Calculated properties

orthorhombic lutetium gallium oxide Lu3GaO6 (Cmc2_1) was studied in hybrid DFT (HSE06), where its calculated band gap equals 5.12 eV.
monoclinic thallium scandium oxide Tl5ScO4 (P2_1/m) was studied in r2SCAN+rVV10, where its mean atomic volume equals 20.3 Å³ per atom.
Within DD-RSH-CAM with spin-orbit coupling, Mg5TeSe3S (P1) is found to have a calculated energy by which the lowest direct gap exceeds the band gap with the DD-RSH-CAM functional of 0.00 eV.
Within DFT (r2SCAN), GdCo3Be2 (P6/mmm) is found to have an incompressibility of 128 GPa.
Within DFT (r2SCAN), tetragonal strontium cobalt copper phosphide SrCoCuP2 (P4/nmm) is found to have a mean atomic volume of 17.0 Å³ per atom.
orthorhombic TlPdSb2O8 (Immm) was studied in DFT (r2SCAN), where its volumetric mass density equals 7.53 g cm⁻³, its formation energy with respect to competing phases equals 45 meV atom⁻¹ and its crystal binding energy relative to isolated atoms equals 3.94 eV/atom.
In the lab, YPt3 (Pm-3m) shows a volume of 16.93 Å³/atom (diffraction) and a formation enthalpy of -347.6 kJ/mol (direct synthesis calorimetry). Within DFT (PBE), L12 YPt3 (Pm-3m) (compare: elements) is found to have an equilibrium volume V0 (GGA-PBE) of 17.52 Å³ per atom and an energy of formation calculated with the PBE functional of -0.988 eV/atom.
orthorhombic sodium manganese oxide NaMn2O3 (Immm) was studied in DFT (r2SCAN), where its mean atomic volume equals 10.5 Å³ per atom.